Formula; Space group; System; Method; Remark; Calculated band gap [eV]; experimental value
(110)-oriented tetragonal AuCu2 surface; #139; 6.5 Å thick layer; HSE06; -; 0.00; -
(100)-oriented orthorhombic NbSbZr surface; #62; 11.0 Å thick layer; HSE06; -; 0.00; -
(11-20)-oriented trigonal NiO6RuSr surface; #149; 7.5 Å thick layer; r2SCAN; doubtful; 0.53; -
orthorhombic Cd4S2SeTe; #38; -; r²SCAN+D3(BJ); -; 0.76; -
(110)-oriented tetragonal CuFe2Ni3 surface; #123; 7.0 Å thick layer; N12; -; 0.00; -
(010)-oriented orthorhombic AlAu4 surface; #65; 4.9 Å thick layer; HSE06; -; 0.00; bulk AlAu4 (P213): band gap 0 eV (a metal, no gap)
(11-20)-oriented rhombohedral ordered Cd0.25Zn0.75Te surface; #160; 10.9 Å thick layer; HISS; -; 2.72; -
orthorhombic GeMoZr; #62; -; HISS; -; 0.00; -
Ca2Au10AlGa; P-4m2; -; SCAN+rVV10; -; 0.00; -
tetragonal AgAuZr2; #139; -; HISS; -; 0.00; -
(110)-oriented orthorhombic C2Ge3 surface; #44; 11.4 Å thick layer; PBEsol; -; 0.16; -
(110)-oriented tetragonal Ag2Al2Y surface; #129; 6.4 Å thick layer; N12; -; 0.00; -
(11-20)-oriented trigonal Al2CuHf2Ni3 surface; #156; 8.2 Å thick layer; HSE06; -; 0.00; -
(100)-oriented tetragonal As2CaRhRu surface; #119; 4.1 Å thick layer; LDA; -; 0.00; -
monoclinic PtS6Zr2; #12; -; r²SCAN+D3(BJ); -; 1.47; -
Ta5W4Zn; -; (101) film, ~13 Å slab cut parallel to {510} of the cubic parent structure, with V occupying the outermost Ta sites; HSE06; -; 0.00; -
(001)-oriented orthorhombic B2C2Mg surface; #58; 9.7 Å thick layer; HSE06; -; 2.10; -
monoclinic Mo3PtS2Se2Te4; #8; -; HSE06; -; 0.00; -
PdRh4; -; (001) film, ~14 Å slab cut parallel to {110} of the cubic parent structure, with Pt occupying the outermost Rh sites; optB88-vdW; -; 0.00; -
Nb5W4Mo; P4/mmm; (101) surface, 9.4 Å film; r2SCAN; -; 0.00; -
triclinic SnTe4W; #1; -; HSEsol; -; 0.00; -
(001)-oriented monoclinic O2Zr surface; #12; 13.0 Å thick layer; LDA; -; 3.98; bulk O2Zr (P21/c): band gap 5.5 eV
(10-10)-oriented hexagonal Ni5Pd surface; #189; 15.1 Å thick layer; HSE06; -; 0.00; -
monoclinic Ag3Cu2PdSn2; #6; -; HSE06; -; 0.00; -
(010)-oriented monoclinic AsBa2OPZn2 surface; #8; 10.1 Å thick layer; PBEsol; -; 0.91; -
RbSe2Ti; -; (001) film, thickness ≈ 8 Å, indices referred to the ordered cell, Te substituted for the outermost Se; LDA; doubtful: the gap is so narrow that the bands may be crossed or inverted; 0.07; -
(110)-oriented tetragonal Ni2Ti3 surface; #123; 8.4 Å thick layer; PBEsol; -; 0.00; -
(010)-oriented orthorhombic BaO3 surface; #41; 14.3 Å thick layer; HSEsol+SOC; -; 4.21; -
(010)-oriented orthorhombic Mg3S2Se surface; #71; 7.9 Å thick layer; HSE06; -; 2.90; -
Be2Ge2PAs3; C2; -; HSE06; -; 1.35; -
BaInPdSn2; -; (100) film, thickness ≈ 10 Å, indices referred to the ordered cell, Cd substituted for the outermost In; HSE06; -; 0.00; -
orthorhombic O5RuW; #51; -; HSE03+SOC; -; 0.00; -